PBEsol run on MoCrAl (I4mm), Si substituting for Al, 20% Si finished: a-axis length = 3.057 Å, c lattice constant = 8.700 Å, doped-site bond distance d_avg, averaged over the 14 nearest neighbours = 2.782 Å, ΔV/V (per-atom volumes) = -1.728 %
PBEsol run on WMoSi4 (P2), Nb substituting for W (site 2 of 3), 1 in 6 finished: a-axis length = 4.599 Å, b-axis length = 6.566 Å, c lattice constant = 7.980 Å, doped-site bond distance d_avg, averaged over the 10 nearest neighbours = 2.630 Å, ΔV/V (per-atom volumes) = 0.559 %
PBEsol run on monoclinic Ge2 Hg3 K2 S8 (C2), Cl incorporated on the S sublattice (ClS) (site 4 of 4), 12.5% Cl finished: a-axis length = 10.04 Å, b-axis length = 7.922 Å, c lattice constant = 9.777 Å, mean shortest interatomic distance from the doping site = 2.278 Å, ΔV/V (per-atom volumes) = 0.686 %
PBE run on cubic Pt1 Sb1 Y1 (F4̄3m) finished: a-axis length = 6.618 Å [experiment: a = 6.532 Å (powder)]
PBEsol run on rhombohedral Hf1 Si2 Ti1 (R3̄m) finished: a-axis length = 3.786 Å, c lattice constant = 16.58 Å, crystal density = 6.841 g/cm3, mean nearest-neighbour distance = 2.557 Å, separation of the closest pair of atoms = 2.527 Å
PBE run on tetragonal Fe2 Ni1 Ru1 (P4/mmm) finished: a-axis length = 2.978 Å, c lattice constant = 5.577 Å, crystal density = 9.112 g/cm3, mean nearest-neighbour distance = 2.508 Å, separation of the closest pair of atoms = 2.491 Å
PBEsol run on orthorhombic Si2 Ti1 Zr1 (Pmn2₁) finished: a-axis length = 3.699 Å, b-axis length = 6.696 Å, c lattice constant = 5.137 Å
PBEsol run on Tc (Fm-3m) finished: a-axis length = 3.829 Å, crystal density = 11.58 g/cm3, mean nearest-neighbour distance = 2.708 Å, average distance from Tc to its 12 nearest neighbors = 2.708 Å [experiment: Tc (P63/mmc): density 11.46 g/cm³ (293 K, macroscopic)]
PBEsol run on monoclinic Ge1 Ni4 Si3 Ti4 (Pm), Ag incorporated on the Ni sublattice (AgNi) (site 1 of 4), 12.5% Ag finished: a-axis length = 6.154 Å, b-axis length = 3.674 Å, c lattice constant = 7.062 Å, doped-site bond distance d_avg, averaged over the 12 nearest neighbours = 2.694 Å, ΔV/V (per-atom volumes) = 2.478 %
PBEsol run on beta-Y2Si2O7 (C2/m), Ge substituting for Si, 1 in 6 finished: a-axis length = 6.877 Å, b-axis length = 8.991 Å, c lattice constant = 4.774 Å, doped-site bond distance d_avg, averaged over the 4 nearest neighbours = 1.746 Å, ΔV/V (per-atom volumes) = 1.312 %
PBE run on monoclinic Ge1 Si4 (C2/m), Ga incorporated on the Ge sublattice (GaGe), 1 in 6 finished: a-axis length = 6.759 Å, b-axis length = 3.905 Å, c lattice constant = 16.17 Å, doped-site bond distance d_avg, averaged over the 4 nearest neighbours = 2.436 Å, ΔV/V (per-atom volumes) = 0.069 %
PBE run on tetragonal Cd1 S1 (I4̄m2), As incorporated on the S sublattice (AsS), under -0.5% of biaxial strain in the (001) plane, 1 in 16 finished: a-axis length = 4.174 Å, c lattice constant = 6.013 Å, doped-site bond distance d_avg, averaged over the 4 nearest neighbours = 2.607 Å, ΔV/V (per-atom volumes) = 0.644 %
PBE+D3(BJ) run on monoclinic As1 S6 Ta1 V2 (Cm) finished: a-axis length = 5.611 Å, b-axis length = 9.877 Å, c lattice constant = 6.955 Å, crystal density = 4.897 g/cm3, mean nearest-neighbour distance = 2.273 Å, conventional unit cell angle β = 104.6 deg
PBE+D3(BJ) run on beta-InSe (P63/mmc) finished: a-axis length = 4.018 Å, c lattice constant = 16.82 Å [experiment: a = 4, c = 16.62 Å (β, exfoliated flakes, X-ray diffraction)]
PBE run on orthorhombic Ge1 Ni2 Si1 (Pmc2₁) finished: a-axis length = 3.404 Å, b-axis length = 5.754 Å, c lattice constant = 5.299 Å, crystal density = 6.979 g/cm3, mean nearest-neighbour distance = 2.318 Å, separation of the closest pair of atoms = 2.290 Å
PBEsol run on orthorhombic Ga2 O4 Pb1 (Ama2), Br incorporated on the O sublattice (BrO) (site 2 of 3), 4.17% Br finished: a-axis length = 8.712 Å, b-axis length = 9.637 Å, c lattice constant = 5.280 Å, doped-site bond distance d_avg, averaged over the 2 nearest neighbours = 2.510 Å, ΔV/V (per-atom volumes) = 5.321 %
PBE run on MgCu2-type DyAl₂, Hg incorporated on the Al sublattice (HgAl), 25% Hg finished: a-axis length = 8.019 Å, doped-site bond distance d_avg, averaged over the 6 nearest neighbours = 2.844 Å, ΔV/V (per-atom volumes) = 6.533 %
PBE run on tetragonal Al1 Ga1 Sb2 (P4̄m2), Pb incorporated on the Ga sublattice (PbGa), 1 in 8 finished: a-axis length = 4.440 Å, c lattice constant = 6.272 Å, doped-site bond distance d_avg, averaged over the 4 nearest neighbours = 2.967 Å, ΔV/V (per-atom volumes) = 2.598 %
PBEsol run on PbZr3O4F6 (Fm-3m) finished: a-axis length = 10.90 Å
PBE run on GeSi5N8 (I-4), C substituting for N (next to 1 Ge and 2 Si), 1 in 16 finished: a-axis length = 6.562 Å, c lattice constant = 6.609 Å, doped-site bond distance d_avg, averaged over the 3 nearest neighbours = 1.845 Å, ΔV/V (per-atom volumes) = 1.160 %
PBE run on monoclinic As1 S1 Sb1 Te2 (C2/m) finished: a-axis length = 20.52 Å, b-axis length = 4.101 Å, c lattice constant = 7.089 Å, crystal density = 5.437 g/cm3, mean nearest-neighbour distance = 2.698 Å, conventional unit cell angle β = 97.77 deg
PBE run on hcp Al (P6₃/mmc) finished: a-axis length = 2.831 Å, c lattice constant = 4.792 Å, crystal density = 2.694 g/cm3, mean nearest-neighbour distance = 2.831 Å, separation of the closest pair of atoms = 2.831 Å [experiment: Al (Fm-3m): density 2.7 g/cm³ (cast)]
r2SCAN run on rhombohedral N5 Ti3 Zr2 (R3̄m) finished: a-axis length = 3.099 Å, c lattice constant = 37.95 Å
PBE run on trigonal Au1 Bi1 Cu1 Sn1 (P3m1) finished: a-axis length = 4.439 Å, c lattice constant = 5.370 Å, crystal density = 10.66 g/cm3, mean nearest-neighbour distance = 2.734 Å, separation of the closest pair of atoms = 2.626 Å